Calculated properties

1. Ta [Im-3m, #229], at 1.5 GPa: DFT (PBEsol) electron-phonon coupling constant λ 0.934, electrons' mean free path at 300 K 3.785 nm; vs measured: Ta (Im-3m) at ambient pressure: electron–phonon coupling constant 0.7 (tunnelling)
2. tetragonal BaO2, +3% shear strain between [110] and [001]: DFT (PBEsol) lowest optical phonon at the zone centre (negative if imaginary) 163.0 cm⁻¹
3. VMoN2 [Imm2, #44]: r2SCAN meta-GGA transverse speed of sound in a polycrystal 5.534 km/s, elastic Debye temperature 867.8 K
4. HgZnS2 [P3m1]: DFT (PBEsol) mean electron effective mass 0.06 m_e
5. Ti2AlN [P63/mmc]: r2SCAN meta-GGA density of states within about 0.2 eV of the Fermi level 0.448 states/eV per atom
6. bcc Mo, +1.6% biaxial strain in the (001) plane: DFT (PBEsol) volume 16 Å³/atom; vs measured: unstrained Mo (Im-3m): volume 15.57 Å³/atom (diffraction)
7. YHg2 [P6/mmm, #191], on the lattice of LaHg2: DFT (PBEsol) density of states within about 0.2 eV of the Fermi level 0.635 states/eV per atom, mean Fermi velocity 6.055 10⁵ m/s
8. NbZr2CN2 [I4mm, #107]: DFT (PBE) density of states within about 0.2 eV of the Fermi level 0.306 states/eV per atom
9. LaAl2Ge2 [P-3m1, #164]: DFT (PBEsol) phonon-limited resistivity at 300 K 22 μΩ cm
10. InAl2BN4 [P-42m, #111], +1% uniaxial strain along [001]: DFT (PBEsol) elastic constant C13 149.0 GPa, elastic constant C33 312.9 GPa, elastic constant C44 154.0 GPa, energy relative to the unstrained cell 0.628 meV/atom, uniaxial stress, positive in tension 2.129 GPa, Poisson's ratio (Hill average) 0.263
11. Al4AsP3 [P-43m, #215]: GFN1-xTB (tight binding) longitudinal speed of sound in a polycrystal 6.615 km/s, transverse speed of sound in a polycrystal 3.633 km/s, elastic Debye temperature 434.2 K
12. OsO2 [P42/mnm], at 5 GPa: DFT (PBE) (remark: without LO-TO splitting) highest zone-center phonon frequency 717 cm-1; vs measured: OsO2 (P42/mnm) at ambient pressure: highest zone-centre phonon 726 cm⁻¹ (single crystal, polarized Raman)
13. GaAlAs2 [P3m1], +2.4% uniaxial strain along [0001]: GFN1-xTB (tight binding) energy relative to the unstrained cell 4.371 meV/atom, uniaxial stress, positive in tension 2.533 GPa
14. K2NiF4-type Sr2TiO4, -0.5% uniaxial strain along [001]: DFT (PBEsol) energy relative to the unstrained cell 0.262 meV/atom, uniaxial stress, positive in tension -1.056 GPa
15. Na2O [Fm-3m]: PET-OMAD-S (machine-learned potential) (remark: without LO-TO splitting) highest zone-center phonon frequency 274 cm-1
16. C15 HfW2: PET-OMAD-S (machine-learned potential) volume 18 Å³/atom; vs measured: volume 18.28 Å³/atom (diffraction)
17. fluorite-type LuH2, +2.25% biaxial strain in the (001) plane: DFT (PBEsol) resistivity times mean free path, ρλ (in the basal plane) 13.66 10⁻¹⁶ Ω m², resistivity times mean free path, ρλ (along c) 14.57 10⁻¹⁶ Ω m², energy relative to the unstrained cell 5.180 meV/atom, mean in-plane stress, positive in tension 3.477 GPa
18. NaCl-type BaSe: DFT (PBEsol) density 5.113 g/cm³, mean distance to the nearest neighbour 3.275 Å, lattice constant a 6.550 Å, mean distance from the Ba site to its 6 nearest neighbours 3.275 Å; vs measured: density 5.02 g/cm³ (B1), a = 6.6 Å
19. TiMo [Cmme, #67]: TPSS density of states within about 0.2 eV of the Fermi level 1.419 states/eV per atom, mean Fermi velocity 2.877 10⁵ m/s
20. hexagonal diamond Si [P6_3/mmc, #194], at 8 GPa: revPBE computed band gap 0.3 eV; vs measured: Si (4H, P63/mmc) at ambient pressure: optical gap 1.2 eV (single crystal)
21. Al4PN3 [P-43m, #215]: DFT (PBEsol) volume 13 Å³/atom
22. Ir2Sb [Fm-3m, #225]: DFT (PBEsol) computed band gap 0.0 eV
23. rock-salt BaS, -1.6% biaxial strain in the (110) plane: vdW-DF-cx energy relative to the unstrained cell 4.652 meV/atom, mean in-plane stress, positive in tension -1.467 GPa
24. CdAs2O6 [P-31m]: PET-OMat-S (machine-learned potential) lowest optical phonon at the zone centre (negative if imaginary) 123.5 cm⁻¹, mean lattice thermal conductivity at 300 K 8.797 W/(m K), lattice thermal conductivity across the c axis at 300 K 11.03 W/(m K), lattice thermal conductivity along the c axis at 300 K 4.322 W/(m K), mean lattice thermal conductivity at 300 K with a single isotope of each element 8.899 W/(m K)
25. Ag [Fm-3m]: DFT (PBE) volume 18 Å³/atom; vs measured: volume 17.05 Å³/atom (293 K, diffraction)
26. Nb4CN3 [P4/mmm, #123]: r2SCAN meta-GGA (remark: without LO-TO splitting) highest zone-center phonon frequency 602 cm-1
27. ZrNbN [P3m1]: DFT (PBEsol) (remark: without LO-TO splitting) highest zone-center phonon frequency 524 cm-1
28. layered LiCoO2 [R-3m, #166]: revTPSS volume 8 Å³/atom; vs measured: volume 8.04 Å³/atom (298 K, diffraction)
29. KF [Fm-3m], -1% biaxial strain in the (001) plane: DFT (PBEsol) lowest optical phonon at the zone centre (negative if imaginary) 174.7 cm⁻¹
30. delafossite CuRhO2: DFT (PBEsol) mean electron effective mass 0.53 m_e
31. PdTe [P6_3/mmc, #194], on the lattice of ScTe: DFT (PBE) density of states within about 0.2 eV of the Fermi level 0.639 states/eV per atom
32. MoSiC2 [P-4m2, #115]: r2SCAN meta-GGA density of states within about 0.2 eV of the Fermi level 0.661 states/eV per atom, mean Fermi velocity 3.937 10⁵ m/s, Drude plasma energy (mean over directions) 5.432 eV, Drude plasma energy (in the basal plane) 5.686 eV, Drude plasma energy (along c) 4.882 eV, resistivity times mean free path, ρλ (mean over directions) 7.969 10⁻¹⁶ Ω m²